compound, space group, case, method, mean atomic volume [Å³/atom], experiment
A-site-ordered perovskite SrCu3Sn4O12, -, -, vdW-DF2, 12.5, -
PbAs2S4, "R-3m, No. 166", -, LDA, 20.9, PbAs2S4 (Pnma): volume 23.16 Å³/atom (diffraction)
La6UO12, R-3, -, r2SCAN, 16.7, volume 16.62 Å³/atom (diffraction)
Fe2CoPt2Ni3, Pmmm, at 4 GPa, r2SCAN, 12.1, -
PuB12, Fm-3m, +3% uniaxial strain along [001], PBEsol, 8.0, -
ZrTiVN4, "Cmc21, No. 36", -, r²SCAN+SOC, 10.1, -
body-centered tetragonal elemental tin, "I4/mmm, No. 139", -, PBEsol, 26.2, volume 29.51 Å³/atom (diffraction)
TaSTe, F-43m, -, PET-OMat-S (machine-learned potential), 24.9, -
CdGePAs, "Pc, No. 7", -, PBEsol, 23.5, -
Cd2SeO, "P-4m2, No. 115", -, PBEsol, 20.9, -
Ca2Hf2Ni11Pd, I4/mmm, -, PBEsol, 13.2, -
Rb3Cs3Cd6AsP5, P31m, -1.5% uniaxial strain along [1-100], r2SCAN, 31.6, -
B6P3AsSb2, "P3m1, No. 156", -, PBEsol, 14.0, -
Ga5B3N7As, "P3m1, No. 156", -, r²SCAN+rVV10, 10.6, -
Fe6BSi2, "P-62m, No. 189", ε_biax = +1.5% in the (0001) plane, r2SCAN, 10.8, -
C13H11Br2N2Sb, Cm, +0.8% biaxial strain in the (001) plane, PBEsol, 13.3, "unstrained C13H11Br2N2Sb (Cm): volume 12.23 Å³/atom (120 K, diffraction)"